{"compound": "Na2TaNbO6", "space_group": "R3", "system": "+0.75% biaxial strain in the (0001) plane", "method": "PET-OMat-S (machine-learned potential)", "V/N [A^3/atom]": 14}
{"compound": "Ag2Cu7Sn2Sb", "space_group": "P3m1", "method": "GGA-PBE", "V/N [A^3/atom]": 16}
{"compound": "Y6ScInN8", "space_group": "C2/m", "system": "ε_[100] = +3%, uniaxial", "method": "GGA-PBEsol", "V/N [A^3/atom]": 14}
{"compound": "InVC2", "space_group": "P3m1", "method": "PET-MAD-S 1.6 (machine-learned potential)", "V/N [A^3/atom]": 14}
{"compound": "aluminum nitride", "space_group": "Fm-3m", "system": "biaxially strained by -1.5% in the (110) plane", "method": "CHGNet 0.3.0 (machine-learned potential)", "V/N [A^3/atom]": 8, "experimental value": "unstrained AlN (P63mc): volume 10.43 Å³/atom (diffraction)"}
{"compound": "double perovskite Ba2ScTaO6", "method": "GGA-PBEsol", "V/N [A^3/atom]": 14}
{"compound": "yttrium tantalate", "space_group": "P-4m2", "method": "optB88-vdW", "V/N [A^3/atom]": 11, "experimental value": "YTaO4 (P2/c): volume 12.21 Å³/atom (diffraction)"}
{"compound": "titanium carbide", "space_group": "P63mc", "method": "r2SCAN meta-GGA", "V/N [A^3/atom]": 11, "experimental value": "TiC (Fm-3m): volume 10.13 Å³/atom (diffraction)"}
{"compound": "Ir4SiGe3", "space_group": "Cm", "method": "MACE-MPA-0 (machine-learned potential)", "V/N [A^3/atom]": 16}
{"compound": "TmEu2Zn4Ge4", "space_group": "Immm", "method": "PBE+U", "V/N [A^3/atom]": 21}
{"compound": "NbWS3Se", "space_group": "C2/m", "system": "-1.5% biaxial strain in the (100) plane", "method": "PBE+D3(BJ)", "V/N [A^3/atom]": 18}
{"compound": "PbSiC2", "space_group": "R3m", "system": "biaxially strained by -2% in the (0001) plane", "method": "CHGNet 0.3.0+D3(BJ) (machine-learned potential)", "V/N [A^3/atom]": 13}
{"compound": "Pd2AuIn", "space_group": "Fm-3m", "method": "DFT-LDA", "V/N [A^3/atom]": 16}
{"compound": "cuprous aluminate", "space_group": "R3m", "method": "GGA-PBE", "V/N [A^3/atom]": 11, "experimental value": "CuAlO2 (R-3m): volume 10.04 Å³/atom (diffraction)"}
{"compound": "KLaSiS4", "space_group": "P21/m", "system": "biaxially strained by +2.4% in the (001) plane", "method": "vdW-DF-C09", "V/N [A^3/atom]": 25}
{"compound": "Mg2Zn4S5Se", "space_group": "P3m1", "method": "PET-OMat-S (machine-learned potential)", "V/N [A^3/atom]": 22}
{"compound": "NaBiSe2", "space_group": "P4/mmm", "method": "AM05", "V/N [A^3/atom]": 26}
{"compound": "Zn5S3Se2", "space_group": "R3m", "system": "at 3 GPa", "method": "GGA-PBEsol", "V/N [A^3/atom]": 20}
{"compound": "Ba2ZrTiO6", "space_group": "Pmm2", "system": "-2% biaxial strain in the (001) plane", "method": "GGA-PBEsol", "V/N [A^3/atom]": 14}
{"compound": "Nb3VSe6", "space_group": "P6322", "method": "GGA-PBEsol", "V/N [A^3/atom]": 19}
{"compound": "SnPbSi2O8", "space_group": "Pmmm", "method": "DFT-LDA", "V/N [A^3/atom]": 10}
{"compound": "In2PAs", "space_group": "R3m", "system": "biaxially strained by -1.2% in the (11-20) plane", "method": "MACE-MPA-0 (machine-learned potential)", "V/N [A^3/atom]": 28}
{"compound": "ZrTiS4", "space_group": "P4/nbm", "system": "starting from the P4/nbm structure", "method": "PET-OMat-S (machine-learned potential)", "V/N [A^3/atom]": 20}
{"compound": "gallium vanadate", "space_group": "Cmmm", "system": "at 5 GPa", "method": "GGA-PBE", "V/N [A^3/atom]": 10}
{"compound": "Cs2PdI6", "space_group": "I4/mmm", "system": "biaxially strained by -0.5% in the (001) plane", "method": "GGA-PBEsol", "V/N [A^3/atom]": 39}
{"compound": "PbHgSSe", "space_group": "Pmm2", "system": "at 4.5 GPa", "method": "GGA-PBEsol", "V/N [A^3/atom]": 23}
{"compound": "zinc selenide", "space_group": "R3m", "method": "DFT-LDA", "V/N [A^3/atom]": 22, "experimental value": "ZnSe (F-43m): volume 22.55 Å³/atom (diffraction)"}
{"compound": "SrZrAl8", "space_group": "C2/m", "method": "GGA-PBEsol", "V/N [A^3/atom]": 20}
{"compound": "demicheleite-(Cl) (bismuth sulfochloride)", "system": "ε_[010] = -4.5%, uniaxial", "method": "DFT-LDA", "V/N [A^3/atom]": 23, "experimental value": "unstrained BiSCl (Pnma): volume 25.79 Å³/atom (diffraction)"}
{"compound": "Li2TaNbO6", "space_group": "C2", "system": "+2% uniaxial strain along [001]", "method": "PET-MAD-S 1.6 (machine-learned potential)", "V/N [A^3/atom]": 12}
{"compound": "cobalt rhodite", "space_group": "Fd-3m", "system": "biaxially strained by -0.75% in the (001) plane", "method": "GGA-PBE", "V/N [A^3/atom]": 11}
{"compound": "HfZrN", "space_group": "Cmmm", "system": "ε_[010] = -2%, uniaxial", "method": "vdW-DF-cx", "V/N [A^3/atom]": 15}